Task: estimate the DFT-HSE06 result for orthorhombic Sc₄GaAlN₆ (Amm2, orthorhombic).
Answer: calculated VBM–CBM gap 1.66 eV

Q: What does DFT (LDA) give for GeSe (R-3m) (on the lattice of GeTe)?
A: The calculated VBM–CBM gap is 0.17 eV.
When unstrained GeSe (Pnma) is measured, the band gap is 1.0 eV (single crystal, optical absorption).